When BaAl2HfO6 (space group P4/mmm) (at 10 GPa) is calculated with PBEsol, the volume is 10 Å³/atom. We ran PBEsol on TaNb2N3 (space group Cmmm) and found that its volume is 10 Å³/atom. When Pb2HfSnO6 (space group No. 123) (at 2.5 GPa) is calculated with LDA, the volume is 13 Å³/atom. We ran PBEsol on NbWO5 (space group No. 38) (-1.2% biaxial strain in the (001) plane) and found that its volume is 13 Å³/atom. When HgBr (space group No. 225) is calculated with r2SCAN+D3(BJ) (remark: doubtful), the volume is 29 Å³/atom. Measurements on HgBr (I4/mmm) find a volume of 30.00 Å³/atom (diffraction). When Ge2BiSbTe5 (space group R3m) is calculated with vdW-DF-cx, the volume is 32 Å³/atom. We ran PBE on hexagonal WO3 (space group No. 191) (at 5 GPa) and found that its volume is 15 Å³/atom. Measurements on WO3 (P6/mmm) at ambient pressure find a volume of 14.99 Å³/atom (diffraction). We ran LDA on A15 Zr3Au (space group Pm-3n) and found that its volume is 20 Å³/atom. Measurements on it find a volume of 20.64 Å³/atom (diffraction).